DFT results

Calculations on Li7Pb2 (space group Cmmm) (-0.75% uniaxial strain along [100]) with PET-OMat-S (machine-learned potential) yield a volume per atom of 18.6 Å³ per atom. As measured, unstrained Li7Pb2 (P-3m1) has a volume of 18.66 Å³/atom (diffraction). Calculations on Zr2TiTaSi4 (space group Pmm2, No. 25) with DFT (PBEsol) yield a volume per atom of 16.4 Å³ per atom. With DFT (PBEsol), we obtain for CaHfAg2Sn4 (space group P4/mmm, No. 123) (-0.5% uniaxial strain along [110]) a calculated energy band gap of 0.00 eV. Calculations on a freestanding sheet of Al2SeS with PBEsol+D3(BJ)-ATM+SOC (remark: doubtful) yield an electron affinity of 4.12 eV.